Calculations on beryllium aluminum silicate (P6/mcc, #192) with r²SCAN0 yield a static dielectric constant ε<sub>0</sub> of 5.1. When Be3Al2Si6O18 (P6/mcc) is measured, the static permittivity is 6.75 (beryl). With DFT-LDA, we obtain for barium pentatitanate (P2<sub>1</sub>/c, #14) a static dielectric constant ε<sub>0</sub> of 43.7. In the lab, it shows a static permittivity of 41 (ceramic, microwave frequency, hot pressed at 1050 C). Calculations on BaHo<sub>2</sub>ZnO<sub>5</sub> (Pnma, #62) with BLYP yield a static dielectric constant ε<sub>0</sub> of 25.0. Experimentally, BaHo2ZnO5 (Pnma) has a static permittivity of 17.2 (ceramic, at 9.8 GHz). Calculations on cubic BaF2 (Fm-3m) with r²SCAN0 yield a static dielectric constant ε<sub>0</sub> of 7.3. As measured, it has a static permittivity of 7.359 (fluorite, 298 K). Calculations on alpha-sodium molybdate with r²SCAN yield a static dielectric constant ε<sub>0</sub> of 5.8. In experiments on it, the static permittivity is 4.1 (α, ceramic, at 13.394 GHz, sintered at 660 °C). Calculations on corundum (aluminum oxide) with revPBE yield a static dielectric constant ε<sub>0</sub> of 11.3. When it is measured, the static permittivity is 9.4 (alumina substrate ceramic). With r²SCAN+rVV10, we obtain for beta-gallium(III) oxide (C2/m, #12) a static dielectric constant ε<sub>0</sub> of 10.9. In experiments on Ga2O3 (C2/m), the static permittivity is 10 (approximate). With revPBE+D3, we obtain for diopside (calcium magnesium metasilicate) (C2/c, #15) a static dielectric constant ε<sub>0</sub> of 8.4. When it is measured, the static permittivity is 8.3 (monoclinic C2/c, ceramic, at 8-12 GHz, corrected for porosity). With PBE0, we obtain for monazite lanthanum phosphate a static dielectric constant ε<sub>0</sub> of 11.9. As measured, it has a static permittivity of 10.4 (polycrystal, microwave resonance). Calculations on orthorhombic praseodymium scandate with r²SCAN+rVV10 yield a static dielectric constant ε<sub>0</sub> of 23.0. In experiments on PrScO3 (Pnma), the static permittivity is 29 (film, along b, microwave microscopy). With PBE+D3, we obtain for potassium trimolybdate (C2/c, #15) a static dielectric constant ε<sub>0</sub> of 8.9. In experiments on it, the static permittivity is 5.6 (ceramic, microwave, sintered at 520 C). Calculations on scheelite-type PWO (I4<sub>1</sub>/a, #88) with PBE+D3 (remark: D3 may have made this false) yield a static dielectric constant ε<sub>0</sub> of 23.2. Experiment gives it a static permittivity of 21.4 (ceramic, microwave frequency). With r²SCAN, with HSE06's ε∞, we obtain for Bi3FeMo2O12 (C2/c) a static dielectric constant ε<sub>0</sub> of 26.7. With B3LYP, we obtain for europium(II) tungstate (I4<sub>1</sub>/a, #88) a static dielectric constant ε<sub>0</sub> of 9.7. In experiments on it, the static permittivity is 7.3 (scheelite type, at 450 kHz). With B3LYP, we obtain for euclase (BeAlSiO<sub>4</sub>(OH)) a static dielectric constant ε<sub>0</sub> of 6.6. In the lab, BeAlSiO4(OH) (P21/c) shows a static permittivity of 6.64 (a mean over directions, by parallel-plate capacitance, on a single crystal). With r²SCAN, we obtain for wolframite-type magnesium tungstate a static dielectric constant ε<sub>0</sub> of 13.3. When it is measured, the static permittivity is 18 (298 K, component eps11, 5-500 kHz).